Compound & Symmetry & Theory & Volume [Å³/atom] & measured \\
\hline
LaMgCu & P-62m & r²SCAN & 23.9 & - \\
K2C2O4·H2O & C2/c, no. 15 & r²SCAN & 12.7 & - \\
YRu2Si2 (yttrium ruthenium silicide) & P4/nmm, no. 129 & r²SCAN & 16.6 & - \\
Ti8C3N4 & R-3m, no. 166 & PBEsol & 10.2 & - \\
MgSiSe3 & Cmc21, no. 36 & rev-vdW-DF2 & 24.0 & - \\
BiO2 (bismuth oxide) & Pna21, no. 33 & r²SCAN & 14.8 & BiO2 (P21/m): volume 23.80 Å³/atom (298 K, diffraction) \\
CuCd3InS5 & P1 & r²SCAN & 23.6 & - \\
Zn7AuTa16O48 (zinc gold tantalum oxide) & C2/m, no. 12 & r²SCANh & 11.5 & - \\
Ni13FeO14 & P-1 & r²SCAN+U & 9.2 & - \\
V2O5 (vanadium oxide) & Pnma, no. 62 & r²SCAN+U+rVV10 & 12.2 & V2O5 (Pmmn): volume 12.91 Å³/atom (diffraction) \\
Rh7PdZn6Te & P4mm & r²SCAN & 14.4 & - \\
Ta8InTe (tantalum indium telluride) & P4/mmm, no. 123 & r²SCAN+rVV10 & 20.0 & - \\
LaPt intermetallic & P63/mmc, no. 194 & PBEsol & 25.7 & - \\
CuSbSe & Pmn21 & r²SCAN & 21.4 & - \\
Cs3Pd3In4Ga intermetallic & P-6m2, no. 187 & r²SCAN+rVV10 & 41.1 & - \\
Cs6RbSiAs7S15 & P1, no. 1 & r²SCAN+rVV10 & 31.2 & - \\
La2MnHfW6O24 & P1, no. 1 & r²SCAN & 13.8 & - \\
Si18S35 & P1 & r²SCAN+rVV10 & 21.8 & - \\
Ba7LaCoFe3S16 & Pm, no. 6 & r²SCAN+rVV10 & 25.1 & - \\
Rb3Zr2I7 (rubidium zirconium iodide) & Amm2, no. 38 & r²SCAN+rVV10 & 42.5 & - \\
Ca2FeCr2TiO8 & Pmn21, no. 31 & r²SCAN & 10.5 & - \\
Hf5Pt2Cu3In3Sn2 & R3m, no. 160 & r²SCAN+rVV10 & 20.1 & - \\
Sr9Bi2Te6 & P-1 & r²SCAN+rVV10 & 38.6 & - \\
Ba3SiO & Pnma & HSE06 & 30.8 & - \\
Sc3Mo2Si3 & P63/mcm & r²SCAN & 16.8 & - \\
YMg3N3 & P-31m & r²SCAN & 13.4 & - \\
Zr15WN16 (zirconium tungsten nitride) & Cmmm, no. 65 & r²SCAN & 11.9 & - \\
GeMoO5 & P2/c, no. 13 & r²SCAN+U+rVV10 & 12.1 & - \\
NaLi10Ca4NbSi4S20 & I222 & r²SCAN+rVV10 & 19.3 & - \\
Ti4N5 (titanium nitride) & P-1, no. 2 & r²SCAN & 10.3 & - \\
GdVO4 (gadolinium vanadium oxide) & Ia-3d, no. 230 & r²SCAN & 13.5 & GdVO4 (I41/amd): volume 13.86 Å³/atom (293 K, diffraction) \\
Mn5Ga2Al intermetallic & I4/mmm, no. 139 & r²SCAN & 14.0 & - \\